Simulation summary

- half-Heusler YNiBi: GW (G₀W₀@PBEsol) calculated minimum direct energy gap 1.072 eV
- F [R-3m]: mBEEF calculated minimum direct energy gap 3.802 eV
- GaAl₃N₄ [P4̄m2]: sX-LDA calculated minimum direct energy gap 4.306 eV [experiment: GaAl3N4 (alloy, P63mc): band gap = 5.2 eV (film, doped, 295 K, photoluminescence)]
- Ruddlesden-Popper Sr2TiO4 [I4/mmm], +1.2% shear strain between [110] and [001]: hybrid DFT (HSE06) calculated minimum direct energy gap 3.679 eV
- ScRhTe [F-43m]: hybrid DFT (HSE06) calculated minimum direct energy gap 0.979 eV
- Sr₃MoO₆ [C2/m], same cell size and shape as Ba₃MoO₆: hybrid DFT (HSE06) calculated minimum direct energy gap 3.618 eV
- ScInAl2N4 [P-4m2], +0.8% biaxial strain in the (001) plane: DFT (LDA) calculated minimum direct energy gap 2.086 eV
- LiLu₂NbO₆ [R3], same cell size and shape as LiLa₂NbO₆: HSE12s calculated minimum direct energy gap 5.093 eV